Simulation summary

| Crystal | Space group | Case | Method | Result | experiment |
|---|---|---|---|---|---|
| cadmium sulfide | P4_2/mnm | -2.4% uniaxial strain along [110] | PET-MAD-S 1.6 (machine-learned potential) | mean atomic volume 26 A^3/atom | unstrained CdS (F-43m): volume 24.81 Å³/atom (diffraction) |
| TiPt2S2Se4 | P3m1 | -0.5% biaxial strain in the (0001) plane | r²SCAN+D3(BJ) | a-axis lattice constant 3.601 Å; length of lattice vector c 16.55 Å; mass per unit volume 7.307 g/cc; average nearest-neighbour interatomic distance 2.469 Å; minimum distance from Ti to its nearest neighbors 2.442 Å; distance from Ti to its farthest first-shell neighbor 2.586 Å | - |